First-principles data

1. ZrTi5N6 (P-3m1): GFN1-xTB (tight binding) volume 9 Å³/atom
2. CoCu8 (I4/mmm, no. 139): GGA-PBEsol (remark: without LO-TO splitting) top optical phonon 243 cm-1
3. MoCoRh5Ga (Pmmm, no. 47): HSEsol density of states within about 0.2 eV of the Fermi level 0.370 states/eV per atom
4. Ta4FeCo (I422, no. 97), +3% shear strain between [110] and [001]: SevenNet-0 (machine-learned potential) (remark: without LO-TO splitting) top optical phonon 239 cm-1
5. titanite-type CaGe2O5 (C2/c, no. 15), -1% uniaxial strain along [010]: GGA-PBEsol energy relative to the unstrained cell 0.856 meV/atom, uniaxial stress, positive in tension -2.400 GPa
6. LuCuGe (P63mc): HSE06 hybrid DFT volume 18 Å³/atom
7. TiHf2CN2 (I4mm, no. 107): GGA-PBEsol lowest optical phonon at the zone centre (negative if imaginary) 134.8 cm⁻¹
8. ordered Ge0.8Si0.2 (I4/mmm, no. 139): HISS calculated band gap 0.0 eV; vs experiment: Ge0.8Si0.2 (diamond, random alloy, Fd-3m): band gap = 0.85 eV (300 K)
9. ordered K0.5Rb0.5ClF (Cmcm, no. 63): r2SCAN+D4 static permittivity 8
10. SrCu2Al3 (P6/mmm): MS2 (remark: doubtful: it includes the strain energy of another functional's geometry) energy of formation -0.3 eV/atom
11. Mg2MoO5 (Cmcm): GGA-PBEsol energy of formation -2.4 eV/atom
12. Li3AgCl4 (I-42m, no. 121): GGA-PBEsol mean electron mass 0.47 m_e